GaPd5Y in P4/mmm | HSE06 | electronic DOS in a window of about ±0.4 eV centered on the Fermi energy 0.241 states/eV per atom
La2RuSi in R3m, neutral Ru interstitial, 28-atom cell, from the pure elements | r2SCAN | formation enthalpy -0.11 eV
Fe2P2O7 in P21/c | r²SCAN+rVV10 | magnetization M 0.73 Bohr magnetons per atom
K3H2F in P-3m1 | HISS | elastic stiffness c44 14.76 GPa | polycrystalline Poisson's ratio ν (Hill average) 0.220 | longitudinal sound velocity vl (polycrystalline) 4.564 km/s | transverse acoustic velocity vT in polycrystalline form 2.735 km/s | Debye temperature from elastic constants 326.1 K
ordered Mg0.25Cd0.75S0.75Te0.25 in Cm, point defect Bi_Te (next to 3 Cd and 1 Mg), 1 out of 4 | PBEsol+D3 (remark: doubtful) | net spin magnetisation per cell 0.294 μB | maximum spin magnetic moment on a single atom 0.135 μB
tetradymite-type Sb2SeTe2 in R-3m, Mn substituting for Sb, 1 in 14 | rVV10 | net spin magnetisation per cell 4 μB | maximum spin magnetic moment on a single atom 3.827 μB
(1 0 1)-oriented scheelite-type calcium tungstate surface, 14.2 Å thick | WC | valence band maximum below the vacuum level 6.07 eV
Ti3InN in R-3m, B substituting for N, 1 in 7 | PBEsol | calculated highest occupied to lowest unoccupied eigenvalue gap 0.000 eV
Sn3GaSc2, slab cut parallel to the (001) plane, ~8 Å thick, indexed on the ordered crystal's axes, outermost Sn replaced by Zn | r2SCAN | calculated Eg 0.00 eV
Zn2Ag2TeO6 in C2/m | HSE06 | ΔEf -0.95 eV per atom
(1 0 0)-oriented SnGa2In surface in P4/nmm, 7.4 Å thick | PBEsol | average distance from each atom to its closest neighbor 2.958 Å | separation of the film's two opposite outermost atomic planes 5.036 Å | shortest interatomic distance 2.878 Å
(11-20)-oriented scandium antimonide surface in P6_3/mmc, 6.1 Å thick | PBEsol | work function 4.23 eV
Ga3Zn3V in R-3m, neutral vanadium-on-Zn antisite, 28-atom supercell, elemental reference states | PBEsol | formation enthalpy 1.00 eV
scheelite-type UGeO4, neutral point defect v_Ge, 24-atom supercell, elemental reference states | r2SCAN | formation enthalpy 1.71 eV
Li8Ba2Bi3Sb in Pm | PET-OMAD-S+D3(BJ) (machine-learned potential) | ΔEf -0.76 eV per atom
V4CrIr5 in P4/mmm, (101) surface, 10.7 Å film | r2SCAN | electronic DOS in a window of about ±0.2 eV centered on the Fermi energy 0.901 states/eV per atom
VSr3Si2O8 in P-3m1, neutral point defect Va_Si, 42-atom supercell, elemental reference states | PBEsol | formation enthalpy 3.37 eV
Mo4Hf2CN5 in C2, neutral point defect Mo_Hf, 36-atom supercell, elemental reference states | r²SCAN+SOC (remark: doubtful: it includes the strain energy of another functional's geometry) | formation enthalpy 1.68 eV
(1 1 0)-oriented Ni5Pt4Mn surface in P4/m, 8.4 Å thick | r2SCAN | average distance from each atom to its closest neighbor 2.544 Å | separation of the film's two opposite outermost atomic planes 7.411 Å | shortest interatomic distance 2.494 Å
AlNb4C3 in P6_3/mmc, point defect Mo_Nb (3-fold site), 12.5% Mo-doped | HSE06 | electronic DOS in a window of about ±0.4 eV centered on the Fermi energy 0.285 states/eV per atom
CrTl2AgCl6 in C2/m, point defect In_Tl, 1 out of 8 | GAM | net spin magnetisation per cell 12 μB | maximum spin magnetic moment on a single atom 3.135 μB
(11-20)-oriented BiKSe2 surface in R3m, 8.4 Å thick | HSE06 | calculated min. direct gap 2.507 eV; vs expt.: bulk BiKSe2 (alloy, Fm-3m): band gap = 0.84 eV (diffuse reflectance)
magnesium cyanamide in R-3m, point defect Sn_Mg, 1 out of 8 | vdW-DF2 (remark: doubtful: it includes the strain energy of another functional's geometry) | substitution energy E_sub 4.71 eV
Y2ScCu3 in P4/mmm, (110) surface, 9.5 Å film | r2SCAN | electronic DOS in a window of about ±0.2 eV centered on the Fermi energy 0.858 states/eV per atom